DFT results

Q: What does EAM (force field) give for Pd6CoFe (P4/mmm) (-1.5% biaxial strain parallel to (001))?
A: The volume is 13.9 Å3/atom.

Q: What does SevenNet-0 (machine-learned potential) give for NiGe4 (P3_121) (+1% biaxial strain parallel to (0001))?
A: The volume is 17.4 Å3/atom.

Task: estimate the hybrid DFT (HSE06) result for Y2AsPO6 (R3m).
Answer: volume 17.2 Å3/atom

Task: estimate the PET-OMat-S (machine-learned potential) result for TaRuPb2O6 (P4/mmm) (+2% biaxial strain parallel to (110)).
Answer: volume 13.5 Å3/atom

Task: estimate the r²SCAN+rVV10 result for Al8Cu (I4/mmm) (-1% biaxial strain parallel to (001)).
Answer: volume 15.1 Å3/atom

Q: What does DFT-PBEsol give for InIr3B (R-3m)?
A: The volume is 14.2 Å3/atom.

Task: estimate the DFT-PBEsol result for AlFe5Ti6 (Immm).
Answer: volume 12.9 Å3/atom

Q: What does PET-OMAD-S (machine-learned potential) give for Ga3AlPSb3 (R3m) (+1% biaxial strain in the (0001) plane)?
A: The volume is 26.8 Å3/atom.

Task: estimate the DFT-PBEsol result for Zr2Ti4GeAs2 (Amm2) (+1% biaxial strain in the (001) plane).
Answer: volume 17.4 Å3/atom

Q: What does rVV10 give for In2Ge3S3Te3 (R3m)?
A: The volume is 26.6 Å3/atom.

Task: estimate the DFT-PBEsol result for ZrTe (Fm-3m).
Answer: volume 24.4 Å3/atom
Measurements on ZrTe (P-6m2) find a volume of 23.68 Å³/atom (diffraction).

Task: estimate the DFT (r2SCAN) result for In4P2AsSb (Pmm2).
Answer: volume 28.6 Å3/atom

Task: estimate the DFT-PBEsol result for Al6AuAgTi8 (I4/mmm).
Answer: volume 15.8 Å3/atom

Q: What does DFT (r2SCAN) give for MoWTa6 (Pmmm)?
A: The volume is 17.4 Å3/atom.

Q: What does DFT-PBEsol give for gamma-Si3N4 (Fd-3m) (ε_[110] = -0.8%, uniaxial)?
A: The volume is 8.3 Å3/atom.
In the lab, unstrained Si3N4 (P63/m) shows a volume of 10.39 Å³/atom (200 K, diffraction).

Task: estimate the DFT-PBEsol result for SnFeMn14 (Amm2) (remark: doubtful).
Answer: volume 11.0 Å3/atom

Task: estimate the r²SCAN+D3(BJ) result for C3H7PO2 (P-1) (2 GPa).
Answer: volume 8.8 Å3/atom

Q: What does SevenNet-0 (machine-learned potential) give for CO2 (C2/m)?
A: The volume is 10.5 Å3/atom.
As measured, CO2 (Pa-3) has a volume of 14.82 Å³/atom (150 K, diffraction).

Task: estimate the SCAN+rVV10 result for Ca3PbO4 (Pm-3m).
Answer: volume 14.8 Å3/atom

Task: estimate the rev-vdW-DF2 result for Se (C2/c).
Answer: volume 28.5 Å3/atom
As measured, Se (P21/c) has a volume of 29.25 Å³/atom (150 K, diffraction).

Q: What does rigid-ion Morse (force field) give for Mg2SiO4 (P-3m1) (-1.6% biaxial strain in the (0001) plane)?
A: The volume is 10.5 Å3/atom.
In the lab, unstrained Mg2SiO4 (Pnma) shows a volume of 10.36 Å³/atom (295 K, diffraction).

Task: estimate the DFT-PBEsol result for MgGeSe3 (Pnma).
Answer: volume 21.4 Å3/atom

Task: estimate the hybrid DFT (HSE06) result for BaSrLaTaO6 (Cm) (-3% uniaxial strain along [001]).
Answer: volume 15.5 Å3/atom

Task: estimate the DFT-PBEsol result for Hf4N (Cmce) (10 GPa).
Answer: volume 16.8 Å3/atom